| compound | space group | case | experiment | functional | result |
|---|---|---|---|---|---|
| PrAu2Al2 | P4/nmm | - | - | GGA-PBEsol | unit-cell parameter a 4.370 angstrom; unit-cell parameter c 10.38 angstrom; calculated density 9.866 g cm⁻³; average nearest-neighbor distance 2.685 angstrom; d$_{min}$(Au–first shell) 2.479 angstrom; d$_{max}$ from Au to its first coordination shell 2.572 angstrom |
| Tl3NSe3 | R3m | - | - | GGA-PBE | average volume per atom 27.7 Å³ per atom |
| TiNbCo$_{2}$ | Pmm2, No. 25 | - | - | GGA-PBE | electronic DOS in a window of about ±0.2 eV centered on the Fermi energy 0.974 states/eV per atom; Fermi-surface average of v$_{F}$ 2.533 10⁵ m/s |
| HfTaNb2N4 | P2/m | at 7.5 GPa | - | r²SCAN | calculated electronic band gap 0.00 eV |
| Sn$_{2}$ZrTiO$_{6}$ | R3m, No. 160 | - | - | LAK | hole effective mass m$_{h}$* harmonically averaged over directions 0.775 m₀ |
| TaWTe$_{4}$ | P$\bar{6}$m2, No. 187 | - | - | rev-vdW-DF2 | unit-cell parameter a 3.604 angstrom; unit-cell parameter c 13.96 angstrom; calculated density 9.250 g cm⁻³; average nearest-neighbor distance 2.770 angstrom |
| CdB$_{2}$ZrO$_{6}$ | R$\bar{3}$, No. 148 | - | - | GGA-PBE | calculated electronic band gap 3.84 eV |
| ordered AlAs$_{0.5}$Sb$_{0.5}$ | R3m, No. 160 | -1.5% (0001) biaxial strain | - | PBE+D3(BJ) | min. optical phonon freq. at Γ (imag. as negative) 57.28 cm-1 |
| LuPb$_{2}$TaO$_{6}$ | R3, No. 146 | - | - | GGA-PBEsol | ΔH$_{f}$ -2.35 eV/atom |
| LaInN$_{2}$ | P4/mmm, No. 123 | under 3 GPa | - | WC | calculated electronic band gap 0.00 eV |
| ordered Mg$_{0.5}$Zn$_{0.5}$O | C2/m, No. 12 | (001) biaxial strain, ε$_{∥}$ = +3%, ε$_{⊥}$ = 0 | - | GGA-PBEsol | electron band mass 0.24 m₀ |
| Rb$_{2}$Pt$_{3}$S$_{4}$ | Fmmm, No. 69 | - | volume = 25.59 Å³/atom (diffraction) | SevenNet-0 (machine-learned potential) | average volume per atom 27.0 Å³ per atom |